First-principles data

O8Ti3Zr (Pmmm) was studied in rigid-ion Morse (force field), where its volume equals 11 Å³/atom. Within MACE-MPA-0 (machine-learned potential), SrPbO3 (P3m1) is found to have a volume of 16 Å³/atom. When SrPbO3 (Pnma) is measured, the volume is 14.54 Å³/atom (diffraction). Nb2Ni2O9Zn2 (P-3c1) was studied in PBE+U, where its volume equals 11 Å³/atom. Ge2SiSn (P-4m2) was studied in PET-OMat-S (machine-learned potential), where its volume equals 26 Å³/atom.